rhombohedral BaTi2HfO6 in R32, P = 3 GPa by PBEsol => net spin moment 0.1 Bohr magnetons per atom
cubic MgPbO3 in Pm-3m by MACE-MPA-0 (machine-learned potential) (remark: without LO-TO splitting) => maximum zone-center phonon frequency (no LO-TO splitting) 727 cm⁻¹
orthorhombic NbCoCu in Imma, under biaxial strain of -0.8% in the (001) plane by LDA => calculated band gap E_g 0.0 eV
HfSTe, two-dimensional crystal by PBE => mean 2D Young's modulus 56.21 N/m
Ta6CN2 in P-31c by rSCAN => average DOS within approximately ±0.4 eV of the Fermi level 0.289 states/eV per atom
wurtzite magnesium oxide by MACE-MPA-0 (machine-learned potential) => ΔE_f -2.8 eV/atom; vs observed: MgO (periclase): formation enthalpy = -143.81 kcal/mol (single crystal, 298.15 K, macrocrystal)
monoclinic zirconium dioxide in P21/c, under biaxial strain of -1% in the (001) plane by PBEsol => electron band mass 1.39 m₀
ZrOS in P213 by PBEsol => static relative permittivity 18
orthorhombic Zr3Ta3In4 in Amm2 by vdW-DF-cx => average DOS within approximately ±0.2 eV of the Fermi level 0.809 states/eV per atom
trigonal Ga3AlN4 in P3m1 by PBE => calculated band gap E_g 2.5 eV; vs observed: Al0.25Ga0.75N (alloy, amorphous): optical gap = 4.1 eV (film, from transmission cutoff near 300 nm, UV-visible transmission)
L21 VCo2Sn by PBE => volume per atom 14 A^3/atom; vs observed: volume = 13.46 Å³/atom (diffraction)
tetragonal GaAl2P3 in I-4m2, (100)-plane biaxial strain: +2%, cell clamped out of plane by PBEsol => harmonic average of the effective mass of holes over crystal directions 0.294 m₀, E_strained − E_unstrained 9.970 meV atom⁻¹, ⟨σ_∥⟩ (tension positive) 3.854 GPa
trigonal InGaN2 in P3m1, (0001)-plane biaxial strain: +2%, cell clamped out of plane by GFN1-xTB (tight binding) => E_strained − E_unstrained 6.969 meV atom⁻¹, ⟨σ_∥⟩ (tension positive) 3.598 GPa
monoclinic RuIr5 in C2/m, -2.4% uniaxial deformation along [001] by r²SCAN => a-axis length 4.689 Å, b-axis length 8.193 Å, length of lattice vector c 4.581 Å, theoretical density 21.15 g/cc, ⟨d_NN⟩ 2.662 Å, d_min(Ru–first shell) 2.660 Å
trigonal GaAlPSb in P3m1, (0001)-plane biaxial strain: +3%, cell clamped out of plane by PBE+D3(BJ) => E_strained − E_unstrained 18.84 meV atom⁻¹, ⟨σ_∥⟩ (tension positive) 3.859 GPa
monoclinic silicon diselenide (SiSe2) in C2 by r²SCAN => volume per atom 31 A^3/atom; vs observed: SiSe2 (Ibam): volume = 28.28 Å³/atom (diffraction)